Compound & Space group & System & measured & Theory & Remark & Result \\
\hline
rhombohedral C1 N1 Zr2(11-20) surface & R-3m, no. 166 & d_slab = 8.2 Å & - & GGA-PBE & - & computed band gap 0.00 eV \\
trigonal Mo1 Se1 Te3 W1 & P3m1, no. 156 & As replacing Se, 1/4 substitution & - & rev-vdW-DF2 & - & lattice constant a 3.488 Å; lattice constant c 13.60 Å; mean distance from the doped site to its 3 nearest neighbours 2.552 Å; change in volume per atom -0.879 % \\
matlockite-type BiOBr & - & free-standing 2D crystal, 2-layer-thick film & - & rVV10 & - & electron affinity 5.19 eV \\
gamma-TiAl(110) surface & - & d_slab = 14.0 Å & - & GGA-PBE & - & mean distance to the nearest neighbour 2.802 Å; distance between the film's outermost nuclei 11.93 Å; shortest distance between two atoms 2.785 Å \\
alpha-quartz SiO2 & P3_121, no. 152 & neutral Si monovacancy, 27-atom simulation cell & - & GGA-PBE & - & mean outward shift of the defect site's first shell of neighbours -0.097 Å; largest shift of a host atom 0.463 Å \\
tetragonal Al5 As3 P2(100) surface & I-4m2, no. 119 & d_slab = 5.9 Å & - & r2SCAN+rVV10 & - & ionization potential 5.66 eV \\
orthorhombic C & Fmmm, no. 69 & free-standing 2D crystal, 3-layer-thick film & C (graphene): work function = 4.5 eV (monolayer, undoped) & rev-vdW-DF2 & - & work function 4.45 eV \\
orthorhombic Ge1 O4 Si1 & C222_1, no. 20 & Sb replacing Si, 1/4 substitution & - & GGA-PBEsol & - & net spin moment of the cell 1 μB; largest spin moment on one atom 0.213 μB \\
trigonal S3 Se1 Ta1 W1 & P3m1, no. 156 & P replacing S (site 1 of 3), 8.33% P doping & - & r2SCAN+D3(BJ) & - & density of states within about 0.4 eV of the Fermi level 0.325 states/eV per atom \\
VPdNi2Ge2 & P4mm & - & - & GGA-PBE & - & density of states within about 0.4 eV of the Fermi level 0.893 states/eV per atom \\
tetragonal Co2 Si2 Zr1(100) surface & I4/mmm, no. 139 & d_slab = 3.7 Å & - & revPBE & - & density of states within about 0.2 eV of the Fermi level 0.951 states/eV per atom \\
rhombohedral B1 In1 P2(11-20) surface & R3m, no. 160 & d_slab = 5.4 Å & - & GGA-PBE & - & computed smallest direct gap 0.454 eV \\
rhombohedral Mg1 Sb2 Sn1(11-20) surface & R3m, no. 160 & d_slab = 9.3 Å & - & GGA-PBEsol & - & electron affinity 4.50 eV \\
CuPt-ordered GaAlAs2 & R3m & - & - & r²SCAN & - & computed widest gap near the Fermi level 1.329 eV; computed gap between filled and empty levels 1.329 eV \\
Cd2ZnSe2Te & Cm & - & - & GGA-PBEsol & - & lattice constant a 15.81 Å; lattice constant b 4.291 Å; lattice constant c 10.27 Å \\
1T-TiSe2 & P-3m1, no. 164 & free-standing 2D crystal, 2-layer-thick film & - & DFT-LDA & - & cleavage energy 0.31 J/m² \\
1T-Sc2CCl2 & - & free-standing 2D crystal, 2-layer-thick film & - & r2SCAN+rVV10 & - & cleavage energy 0.25 J/m² \\
gamma-GaSe & R3m & sheet, 3 layers & GaSe (phase not stated): electron affinity = 3.35 eV & r2SCAN+D4 & - & electron affinity 3.75 eV \\
orthorhombic Ga1 In3 P4 & Amm2, no. 38 & - & - & r2SCAN+D3(BJ) & - & elastic Debye temperature 331.1 K \\
B2 RuAl & Pm-3m, no. 221 & neutral Ru monovacancy, Ru-rich limit, 32-atom supercell & - & optB88-vdW & doubtful: it includes the strain energy of another functional's geometry & formation energy 1.30 eV \\
tetragonal Nb1 Ru2 Ta1 & P4/mmm, no. 123 & Hf replacing Ta, 1/8 substitution & - & GGA-PBE & - & lattice constant a 3.074 Å; lattice constant c 6.819 Å; mean distance from the doped site to its 8 nearest neighbours 2.728 Å; change in volume per atom 0.234 % \\
tetragonal Cu1 In1 Te2 & P-4m2, no. 115 & free-standing 2D crystal, 2-layer-thick film & bulk Cu1 In1 Te2 (I-42d): band gap = 0.95 eV & HSE & - & computed smallest direct gap 1.281 eV \\
monoclinic Al2 In3 P5 & Cm, no. 8 & Sb replacing P (site 4 of 5), 1/15 substitution & - & PET-MAD-S 1.6 (machine-learned potential) & - & substitution energy 1.12 eV \\
rhombohedral Al1 O3 Sc1 & R3, no. 146 & Mn replacing Sc (site 2 of 2), 1/8 substitution & - & GGA-PBEsol & - & net spin moment of the cell 4 μB; largest spin moment on one atom 3.097 μB \\
monoclinic Br1 Cl1 I2 In4 & Cm, no. 8 & - & - & GGA-PBEsol & - & mean distance from Cl to its 5 nearest neighbours 3.095 Å; mean distance from Br to its 5 nearest neighbours 3.149 Å \\
orthorhombic Bi1 Zn1(010) surface & Pbca, no. 61 & d_slab = 8.1 Å & - & WC & - & electron affinity 4.04 eV \\
HfPtS2Se2 & Pm & - & - & GLLB-SC & doubtful & mean electron effective mass 0.42 electron masses \\
monoclinic Al3 Bi1 Sb2 V3 & C2, no. 5 & - & - & PET-OMat-S (machine-learned potential) & - & volume 17.5 Å³ per atom \\
rock salt ZrN & Fm-3m, no. 225 & O replacing N, 1/16 substitution & - & DFT-LDA & - & density of states within about 0.4 eV of the Fermi level 0.316 states/eV per atom \\
MgCd2ZnS4 & P3m1 & neutral Mg vacancy, 32-atom cell, from the pure elements & - & PET-OMat-S (machine-learned potential) & - & formation energy 5.41 eV \\
rhombohedral As1 Ga1 In1 Sb1(11-20) surface & R3m, no. 160 & d_slab = 10.8 Å & - & GGA-PBEsol & - & ionization potential 4.71 eV \\
trigonal Ga1 Ge2 Sb1 Se1 Te4 & P3m1, no. 156 & - & - & DFT-LDA & - & computed band gap 0.00 eV \\